DFT results

1. UIn3 (space group Pm-3m): DFT-PBEsol a-axis length 4.558 Å, D_calc 10.22 g/cm³, mean nearest-neighbour distance 3.223 Å [experimental value: a = 4.601 Å (AuCu3-type cubic, quoted from earlier work)]
2. trigonal RaMnSO6 (space group P312), pressure: 6 GPa: hybrid DFT (HSE06) average volume per atom 12 Å^3/atom
3. tetragonal BaAl2HfO6 (space group I-42m): HSE06@PBE calculated E_g (direct) 5.145 eV
4. trigonal CuIF6 (space group P3m1): PET-MAD-S 1.6 (machine-learned potential) formation energy from the elements -1.5 eV per atom
5. monoclinic C7H10O5 (space group P21), pressure: 6 GPa: r²SCAN+D3(BJ) (remark: without LO-TO splitting) top zone-centre optical mode 3249 cm^-1
6. monoclinic La3B2C2N2 (space group C2/m), (100)-plane biaxial strain: -1%: DFT (r2SCAN) calculated E_gap 0.0 eV
7. monoclinic ordered PbS0.75Te0.25 (space group C2/m): hybrid DFT (HSE06) calculated E_gap 1.0 eV
8. Nb3Ag4 (space group I4/mmm): BLYP D(E) averaged from about 0.2 eV below to about 0.2 eV above E_F 0.697 states/eV per atom
9. Cd7S3SeTe3 (space group R3m): DFT-PBEsol formation energy from the elements -0.4 eV per atom
10. BiAs3Se6 (space group P21/m), -0.75% biaxial strain in the (001) plane: DFT (r2SCAN) electron effective mass 0.26 m_0
11. SrNiO3 (space group P63mc), -2.25% biaxial strain in the (11-20) plane: PBEsol+DMFT long-time d-shell moment in the paramagnet (maximum over sites) 0.022 μB, highest instantaneous on-site magnetic moment of the d electrons 1.174 μB
12. cubic PdGe (space group F-43m): PET-OMAD-S (machine-learned potential) formation energy from the elements 0.1 eV per atom
13. rhombohedral MgLa4Ag2Zn (space group R-3m), +1% uniaxial deformation along [0001], cell otherwise fixed: v2-sregTM D(E) averaged from about 0.2 eV below to about 0.2 eV above E_F 1.189 states/eV per atom
14. rhombohedral Ti3MoCu4 (space group R-3m): DFT-PBEsol D(E) averaged from about 0.2 eV below to about 0.2 eV above E_F 0.993 states/eV per atom
15. monoclinic Na2HgSiSe3Te (space group Cm): rMS-RPBEl electron effective mass 0.18 m_0
16. hexagonal HfMo2CrN4 (space group P-6m2), P-6m2-type order, 14% pairs of dissimilar atoms: DFT-PBEsol calculated E_gap 0.0 eV